Simulation summary

Ag<sub>2</sub>SrTe<sub>2</sub> (P-3m1) by PET-OMat-S (machine-learned potential) → volume 29.9 Å³ per atom
yttrium diselenide (P-1) by HSE → volume 26.5 Å³ per atom
Al2PN (Cm) by r²SCAN → volume 14.6 Å³ per atom
SrPdAuAsBi (P4/nmm) by GGA-PBEsol → volume 23.5 Å³ per atom
VInCGe (R3m) by rev-vdW-DF2 → volume 15.7 Å³ per atom
Os<sub>2</sub>TiMg (Cmmm) by r2SCAN+SOC → volume 14.8 Å³ per atom
ZnMgSiGeO<sub>6</sub> (Cm) by HSE → volume 8.7 Å³ per atom
Ca<sub>3</sub>BaSe<sub>4</sub> (Imma) by GGA-PBEsol → volume 28.1 Å³ per atom
V<sub>2</sub>FeBaAg<sub>2</sub>O<sub>8</sub> (P-3m1) by r²SCAN → volume 13.6 Å³ per atom
Zr2IrGa3 (R-3m) by PET-OMat-S (machine-learned potential) → volume 17.1 Å³ per atom
sodium orthoantimonate (P4<sub>1</sub>22) by HSE → volume 12.2 Å³ per atom; vs expt.: Na3SbO4 (P2/c): volume 12.21 Å³/atom (diffraction)
CaTlInPbBr6 (R3) by HSE → volume 37.8 Å³ per atom
Zr<sub>7</sub>HfSi<sub>8</sub> (Cm) by GGA-PBEsol → volume 17.2 Å³ per atom
BiSbSeTe<sub>2</sub> (R-3m) by r2SCAN+D3(BJ) → volume 31.9 Å³ per atom
SnTiBa<sub>2</sub>S<sub>6</sub> (P4mm) by SevenNet-l3i5 (machine-learned potential) → volume 26.9 Å³ per atom
Ca4CoNiO6 (C2/m) by CHGNet 0.3.0 (machine-learned potential) → volume 12.8 Å³ per atom
TlKMg<sub>2</sub>Cs<sub>2</sub>Te<sub>4</sub> (Cm) by HSE → volume 43.1 Å³ per atom
CdPb<sub>4</sub>STe<sub>4</sub> (R-3m) by HSE → volume 31.5 Å³ per atom
Pt<sub>2</sub>Ni<sub>5</sub>CoFe<sub>6</sub> (Amm2) by SevenNet-0 (machine-learned potential) → volume 11.7 Å³ per atom
BeBaAsH (P3m1) by SevenNet-l3i5 (machine-learned potential) → volume 19.4 Å³ per atom
ScYMg (P4/nmm) by SevenNet-l3i5 (machine-learned potential) → volume 27.2 Å³ per atom
Zn<sub>4</sub>CdO<sub>5</sub> (I-4) by HSE → volume 12.7 Å³ per atom
LuNiIn2 (Cmcm) by r2SCAN+rVV10 → volume 19.6 Å³ per atom
Al3GaS4I4 (Cm) by BEEF-vdW → volume 32.7 Å³ per atom